Simulation summary

When C40 niobium disilicide (P6422, No. 181) is calculated with PBE+rVV10L, the V/N is 14.7 Å3/atom. When it is measured, the volume is 14.60 Å³/atom (diffraction).
When Ba2PrSbO6 (Fm-3m, No. 225) (+0.8% biaxial strain parallel to (110)) is calculated with SevenNet-l3i5 (machine-learned potential), the V/N is 16.7 Å3/atom.
When Mg2PtPd (Fm-3m, No. 225) (+1% uniaxial deformation along [111]) is calculated with SevenNet-l3i5 (machine-learned potential), the V/N is 16.1 Å3/atom.
When ordered BaZr0.5Ti0.5O3 (P4/mmm, No. 123) (+0.75% uniaxial deformation along [110]) is calculated with PBEsol, the V/N is 13.7 Å3/atom.
When ordered Si0.5Ge0.5 (Cm, No. 8) is calculated with GFN1-xTB (tight binding), the V/N is 23.1 Å3/atom.
We ran PBE+D3(BJ) on AlN (F-43m) and found that its V/N is 10.5 Å3/atom. As measured, AlN (P63mc) has a volume of 10.43 Å³/atom (diffraction).
When CrBC (P-6m2, No. 187) is calculated with PBEsol, the V/N is 7.3 Å3/atom.
When ordered W0.5Mo0.5Rh3 (P-6m2, No. 187) is calculated with PBE, the V/N is 14.3 Å3/atom.
When triiron aluminide (Fe3Al) (Fm-3m, No. 225) (at a pressure of 2.5 GPa) is calculated with PBEsol, the V/N is 11.2 Å3/atom.
We ran MACE-MPA-0 (machine-learned potential) on Ta7W (Im-3m, No. 229) (+4.5% biaxial strain parallel to (001)) and found that its V/N is 18.5 Å3/atom.
When IrCuAl4 (P4/mmm) is calculated with MACE-MPA-0 (machine-learned potential), the V/N is 16.7 Å3/atom.
When MoC2 (P6222, No. 180) is calculated with r2SCAN, the V/N is 8.8 Å3/atom.
We ran PBEsol on lithium nitrate (LiNO3) (R-3c, No. 167) (+1% uniaxial deformation along [11-20]) and found that its V/N is 9.5 Å3/atom.
When Sr2HfZrO6 (Amm2) is calculated with r2SCAN, the V/N is 14.1 Å3/atom.
When beta-mercury sulfide is calculated with PBE, the V/N is 27.1 Å3/atom. Measurements on it find a volume of 25.05 Å³/atom (diffraction).
We ran MACE-MPA-0 (machine-learned potential) on Mg2Sn3O8 (C2/m) and found that its V/N is 12.9 Å3/atom.